First-principles data

| compound | space group | functional | ΔHf [eV per atom] | experimental value |
|---|---|---|---|---|
| orthorhombic intermetallic LuNi | Pnma | LDA | -0.50 | formation enthalpy -95 kJ/mol (give or take 0.023, by high-temperature direct synthesis calorimetry) |
| orthorhombic neodymium telluride (Nd2Te3) | Pnma | r2SCAN, corrected for spin-orbit coupling | -1.72 | Nd2Te3 (phase not stated): formation enthalpy -190 kcal/mol (298 K) |
| monoclinic HfO2 | - | PBE+D3 | -3.53 | formation enthalpy -1113 kJ/mol (monoclinic, 298 K) |
| B2 YCu | - | r2SCAN+D3 | -0.20 | formation enthalpy -39 kJ/mol |
| trigonal lithium calcium aluminum fluoride (LiCaAlF6) | P-31c | revPBE+D3 | -3.53 | - |
| rock-salt ZrN | - | BLYP | -1.66 | formation enthalpy -366 kJ/mol, or -1.9 eV/atom (cubic) |
| monoclinic Ba6SbB3S12 | P2_1/c | LAK | -1.65 | - |
| monoclinic K2Si2O5 | Cc | r2SCAN0 | -2.78 | formation enthalpy -2508.7 kJ/mol (monoclinic, 298 K) |
| antifluorite Na2S | Fm-3m | rev-vdW-DF2 | -1.14 | formation enthalpy -365 kJ/mol (298 K, thermochemical tables) |
| alpha-Na3AlF6 | - | BLYP | -3.27 | formation enthalpy -3305.4 kJ/mol (298 K) |
| η-TiNi3 | P63/mmc | rev-vdW-DF2 | -0.51 | formation enthalpy -140.16 kJ/mol, or -0.36317 eV/atom (298 K) |
| tetragonal intermetallic ErAu2 | I4/mmm | PBE | -0.89 | - |
| orthorhombic Cu3PS4 | Pmn2_1 | PBE0 | -0.41 | - |
| monoclinic strontium gallium oxide (SrGa2O4) | P2_1/c | HSE06+D3 | -2.39 | - |
| ε-TeI4 | - | optB86b-vdW | -0.10 | TeI4 (phase not stated): formation enthalpy -42 kJ/mol (298 K, e.m.f. of galvanic cells) |
| MnSiO3 clinopyroxene | - | PBE0 | -2.56 | MnSiO3 (P-1): formation enthalpy -1320.9 kJ/mol (298 K) |
| tetragonal intermetallic MnPt | P4/mmm | RPBE | -0.56 | - |
| C15 ZrV2 | - | vdW-DF2 | 0.04 | - |
| stannite Cu2ZnGeSe4 | I-42m | r2SCANh | -0.48 | - |
| α-quartz-type GaAsO4 | P3121 | SCAN | -1.62 | formation enthalpy -240.6 kcal/mol (298 K) |
| monoclinic intermetallic TaPt3 | P2_1/m | revTPSS | -0.73 | - |
| orthorhombic PbBr2 | - | HSE06, corrected for spin-orbit coupling | -0.90 | formation enthalpy -278.7 kJ/mol (orthorhombic, 298 K) |
| trigonal Pb5Ge3O11 | P3 | revPBE | -1.31 | - |
| ScMn2 Laves phase | - | BEEF-vdW | -0.15 | - |